Task: estimate the PET-OMat-S (machine-learned potential) result for AgPb in Pm-3m.
Answer: cell volume per atom 24.5 Å³ per atom

Task: estimate the r2SCAN meta-GGA result for the cesium potassium iron oxide CsK7Fe2O6 in C2/m.
Answer: net magnetization 0.50 μ_B/atom

Q: What does r2SCAN meta-GGA give for the tin tungsten oxide SnWO5 in Cc (P = 2 GPa)?
A: The cell length a is 12.98 Å, the lattice parameter b is 4.818 Å, the lattice constant c is 5.500 Å, the ρ_calc is 7.668 g/cm^3, the mean nearest-neighbour distance is 1.871 Å and the smallest first-neighbour distance of tin is 1.939 Å.

Q: What does DFT (PBEsol) give for Hf2RhGa intermetallic in Pmmm (using the Ti2RhGa cell parameters)?
A: The D(E) averaged from about 0.2 eV below to about 0.2 eV above EF is 0.697 states/eV per atom and the mean Fermi velocity ⟨vF⟩ is 4.410 10⁵ m/s.

Q: What does DFT (PBE) give for BaPbSn2O6 in P42/mcm?
A: The direction-averaged hole mass mh (harmonic mean) is 1.450 m0 and the energy relative to the I-42m ordering is 5.466 meV atom⁻¹.

Task: estimate the DFT (PBE) result for cristobalite-type BPO4 (uniaxial strain ε = -1% along [110]).
Answer: cell length a 4.415 Å, lattice constant c 6.732 Å, ρ_calc 2.678 g/cm^3, mean nearest-neighbour distance 1.484 Å, smallest first-neighbour distance of oxygen 1.473 Å and maximum distance from O to its first-shell neighbors 1.543 Å
Measurements on unstrained BPO4 (I-4) find a density of 2.81 g/cm³. Measurements on unstrained BPO4 (tetragonal, ordered low-cristobalite superstructure, I-4) find a = 4.338, c = 6.651 Å (293 K, powder X-ray diffraction with LaB6 standard).

Task: estimate the LAK result for Sr2TiNbO6 in P4/mmm (remark: doubtful: it includes the strain energy of another functional's geometry).
Answer: heat of formation -3.36 eV per atom

Task: estimate the DFT (PBEsol) result for MgCdHF3 in Cmcm.
Answer: cell volume per atom 12.5 Å³ per atom